formula  space group  case  theory  remark  result  measured
rhombohedral AuGaSeTe  No. 160  -  PBEsol  doubtful  first-shell Te bond distance (max.) 2.891 Å  -
trigonal ZrPtS2Se2  No. 156  -  r2SCAN+D3(BJ)  -  heat of formation -1.1 eV/atom  -
trigonal Ga2PAs  No. 156  -  LDA  -  calculated energy band gap 0.6 eV  Ga2PAs (alloy, F-43m): band gap = 2.0 eV (300 K)
tetragonal PbSn4Se5  No. 139  -  PBEsol  -  cell length a 4.226 Å; c-axis lattice parameter 29.90 Å; D_calc 6.697 g/cm3; average nearest-neighbour interatomic distance 2.964 Å; minimum distance from Sn to its nearest neighbors 2.949 Å; first-shell Sn bond distance (max.) 3.005 Å  -
orthorhombic GeSiO4  No. 20  +1% [001] uniaxial strain  PBEsol  -  cell volume per atom 15 Å³ per atom  -
tetragonal Ca2CoO2Cl2  No. 139  -  MACE-MPA-0 (machine-learned potential)  -  Hill shear modulus 29.02 GPa; modulus of elasticity (Hill average) 74.10 GPa; elastic constant C11 127.1 GPa; elastic constant C12 67.95 GPa; elastic constant C13 35.31 GPa; elastic constant C33 48.41 GPa  -
monoclinic Hf3S4Se2  No. 8  -  SevenNet-0+D3(BJ) (machine-learned potential)  -  Hill shear modulus 25.09 GPa; modulus of elasticity (Hill average) 63.09 GPa  -
PbIn2O4  Ama2  +2.25% shear strain between [001] and [010]  HSE06@PBE  -  calculated energy band gap 3.6 eV  -
tetragonal strontium aluminum tantalate (Sr2AlTaO6)  No. 123  (001) plane strained biaxially by +1.5%  SCAN  -  harmonic average of the effective mass of holes over crystal directions 1.284 mₑ  -
PtSSe  -  sheet  PBEsol  doubtful  ionization potential 6.3 eV  -
GaAlAsSb  P3m1  -1% biaxial strain in the (0001) plane  LDA  -  calculated energy band gap 0.4 eV  -
FeGa3  P42/mnm  on the lattice of IrGa3  PBE  -  calculated E_g (direct) 0.686 eV  -